First-principles data

We ran vdW-DF-cx on Li2SnWO6 (space group R3) and found that its mean atomic volume is 11 Å3/atom.
When TaC (tantalum(IV) carbide) (space group #156) is calculated with PET-MAD-S 1.6 (machine-learned potential), the mean atomic volume is 14 Å3/atom. As measured, TaC (Fm-3m) has a volume of 11.04 Å³/atom (diffraction).
We ran EAM (force field) on Fe1 Ni1 (space group #187) and found that its mean atomic volume is 11 Å3/atom. In the lab, Fe1 Ni1 (P4/mmm) shows a volume of 11.49 Å³/atom (diffraction).
When Hg3 P4 Zn3 (space group #215) is calculated with PET-OMat-S (machine-learned potential), the mean atomic volume is 22 Å3/atom.
When Cd7 Li1 (space group #187) is calculated with LDA, the mean atomic volume is 19 Å3/atom.
When hexagonal gallium mononitride is calculated with GGA-PBEsol, the mean atomic volume is 11 Å3/atom. In experiments on it, the volume is 11.52 Å³/atom (diffraction).
We ran PET-MAD-S 1.6 (machine-learned potential) on Ga3 N1 O3 (space group #176) (biaxially strained by -2.4% in the (10-10) plane) and found that its mean atomic volume is 13 Å3/atom.
We ran GGA-PBE on Ca2 Cs1 Nb3 O10 (space group #123) and found that its mean atomic volume is 15 Å3/atom.